Computed values

With PBE, we obtain for Ti2MoIrSi4 in Pm an a-axis length of 4.841 Å, a b of 3.854 Å, a lattice parameter c of 6.199 Å, a mass density of 7.127 g/cm³, a mean NN distance of 2.478 Å and a β (conventional cell) of 91.63 deg. Calculations on a sheet of TiSnSe4 with PBEsol yield an a-axis length of 3.578 Å, a b of 6.519 Å, a mean NN distance of 2.582 Å, a distance between the outermost atomic planes of 3.151 Å, a shortest bond length from Sn to its first coordination sphere of 2.688 Å and a first-shell Sn bond distance (max.) of 2.733 Å. Calculations on Ta2O5 in Pmmn (+1.5% uniaxial strain along [010]) with PBE yield an a-axis length of 3.843 Å, a b of 13.32 Å, a mass density of 7.368 g/cm³ and a first-shell Ta bond distance (max.) of 2.259 Å. In experiments on unstrained Ta2O5 (rhombic), the density is 8.2 g/cm³. Calculations on monoclinic Ge6SSe2Te3 in C2 (-0.5% biaxial strain in the (001) plane) with PBE yield an a-axis length of 7.053 Å, a b of 12.88 Å, a lattice parameter c of 7.120 Å, a mass density of 5.523 g/cm³, a mean NN distance of 2.669 Å and a shortest bond length from Ge to its first coordination sphere of 2.476 Å. Calculations on KMgLuH6 in P3m1 with PBEsol yield an a-axis length of 5.269 Å, a lattice parameter c of 3.741 Å, a mass density of 4.512 g/cm³ and a mean NN distance of 2.010 Å. Calculations on tetragonal Sc3Si2N3O4 in I-4m2 (at 10 GPa) with r2SCAN yield an a-axis length of 3.456 Å, a lattice parameter c of 18.34 Å, a mass density of 4.503 g/cm³, a mean NN distance of 1.893 Å, a shortest bond length from Sc to its first coordination sphere of 2.022 Å and a first-shell Sc bond distance (max.) of 2.664 Å. Calculations on orthorhombic Ti2ZrPb3O9 in Pmm2 (-3% biaxial strain in the (010) plane) with PBEsol yield an a-axis length of 3.845 Å, a b of 12.04 Å, a lattice parameter c of 4.143 Å, a mass density of 8.245 g/cm³, a mean NN distance of 2.022 Å and a shortest bond length from Zr to its first coordination sphere of 1.944 Å. Calculations on rhombohedral KCsCl2 in R-3m (+1% biaxial strain in the (0001) plane) with PBEsol yield an a-axis length of 4.673 Å, a lattice parameter c of 22.71 Å, a mass density of 2.817 g/cm³, a mean NN distance of 3.243 Å, a shortest bond length from K to its first coordination sphere of 3.186 Å and a first-shell K bond distance (max.) of 3.186 Å. Calculations on trigonal WSiC2 in P3m1 (+0.5% uniaxial strain along [11-20]) with PBEsol yield an a-axis length of 3.094 Å, a lattice parameter c of 11.06 Å, a mass density of 8.514 g/cm³, a mean NN distance of 1.934 Å, a shortest bond length from C to its first coordination sphere of 1.885 Å and a first-shell C bond distance (max.) of 2.094 Å. With PBEsol, we obtain for trigonal Zn2SSe in P3m1 (-1.2% biaxial strain in the (0001) plane) an a-axis length of 3.836 Å, a lattice parameter c of 19.22 Å, a mass density of 4.918 g/cm³, a mean NN distance of 2.339 Å, a shortest bond length from Se to its first coordination sphere of 2.396 Å and a first-shell Se bond distance (max.) of 2.441 Å. With r2SCAN, we obtain for orthorhombic potassium metazirconate in Pnma an a-axis length of 5.885 Å, a b of 10.46 Å, a lattice parameter c of 6.960 Å, a mass density of 3.372 g/cm³, a mean NN distance of 2.219 Å and a shortest bond length from O to its first coordination sphere of 1.909 Å. In the lab, K2ZrO3 (Pnma) shows a = 5.93, b = 10.48, c = 7.03 Å (diffraction, on the paper's own axes) and a density of 3.3 g/cm³ (single crystal, X-ray density, X-ray diffraction). With r2SCAN+D3(BJ), we obtain for MoTe4Br in P-1 (at 4 GPa) an a-axis length of 6.719 Å, a b of 7.482 Å, a lattice parameter c of 7.471 Å, a mass density of 7.033 g/cm³, a mean NN distance of 2.738 Å and a shortest bond length from Br to its first coordination sphere of 2.910 Å. Calculations on MgPb4SSe4 in I4mm (+0.8% biaxial strain in the (110) plane) with PBE yield an a-axis length of 4.326 Å, a lattice parameter c of 30.43 Å, a mass density of 7.006 g/cm³, a mean NN distance of 2.858 Å, a shortest bond length from Pb to its first coordination sphere of 2.872 Å and a first-shell Pb bond distance (max.) of 3.503 Å. With PBE, we obtain for InGa2B3N6 in P3m1 (at 3 GPa) an a-axis length of 2.941 Å, a lattice parameter c of 14.85 Å, a mass density of 5.537 g/cm³, a mean NN distance of 1.686 Å, a shortest bond length from In to its first coordination sphere of 2.040 Å and a first-shell In bond distance (max.) of 2.107 Å. With PBEsol, we obtain for orthorhombic Ga2In2P3Sb in Amm2 (+2% biaxial strain in the (010) plane) an a-axis length of 4.167 Å, a b of 8.162 Å, a lattice parameter c of 11.95 Å, a mass density of 4.769 g/cm³, a mean NN distance of 2.483 Å and a shortest bond length from P to its first coordination sphere of 2.407 Å. With r2SCAN, we obtain for trigonal NbVCN in P3m1 (-1.5% biaxial strain in the (0001) plane) an a-axis length of 2.895 Å, a lattice parameter c of 5.310 Å, a mass density of 7.318 g/cm³, a mean NN distance of 2.101 Å, a shortest bond length from C to its first coordination sphere of 2.059 Å and a first-shell C bond distance (max.) of 2.174 Å.